DFT results

r²SCAN+rVV10 predicts that hexagonal EuCuSb (europium copper antimonide) (P63/mmc, no. 194) has a net magnetic moment of 2.34 μB/atom. In the lab, EuCuSb (P63/mmc) shows a saturation moment per atom of 2.067 μB (hexagonal ABC-type layered, single crystal, 2 K, magnetisation).

DFT-PBE gives Mn2Co2C (P4/mmm) a net magnetic moment of 0.51 μB/atom.

DFT (r2SCAN) gives sudburyite (palladium monoantimonide) a net magnetic moment of 0.00 μB/atom.

r²SCAN+rVV10 predicts that monoclinic Pb2FeWO6 (lead iron tungsten oxide) (P21/c, no. 14) has a net magnetic moment of 0.40 μB/atom.

DFT (r2SCAN) gives trigonal titanium(IV) oxide (TiO2) (P-3m1, no. 164) a net magnetic moment of 0.00 μB/atom.

DFT (r2SCAN) gives monoclinic BaGeO2 (Cc, no. 9) a net magnetic moment of 0.00 μB/atom.

r²SCAN+rVV10 gives monoclinic magnesium aluminium hydride (MgAl2H8) (P2, no. 3) a net magnetic moment of 0.00 μB/atom.

DFT-PBE predicts that NdRuSi (P4/nmm) (remark: 4f moments left out) has a net magnetic moment of 0.00 μB/atom.